{"compound": "AlGeTe3", "space_group": "R-3", "method": "r²SCAN", "atomic volume [Å^3/atom]": 31.0}
{"compound": "hexagonal diamond Si", "space_group": "P6_3/mmc", "method": "r²SCAN", "atomic volume [Å^3/atom]": 20.1, "measured": "Si (Fd-3m): volume = 20.02 Å³/atom (diffraction)"}